Computed values

[r²SCAN] IrCu5 (space group C2/m): theoretical electronic band gap = 0.00 eV
[HSE06@PBE] ZnCdSe2 (11-20) surface (space group P3m1), 6.2 Å slab: theoretical electronic band gap = 2.78 eV; vs experimental value: bulk ZnCdSe2 (alloy, F-43m): band gap 2.1 eV (experimental value quoted from Adachi's 2009 compilation)
[LDA] beta-AgLi (110) surface (space group Pm-3m), 11.2 Å slab: theoretical electronic band gap = 0.00 eV
[revTPSS] Hf3S3Te2Se, two-dimensional (2D) nanosheet: theoretical electronic band gap = 0.30 eV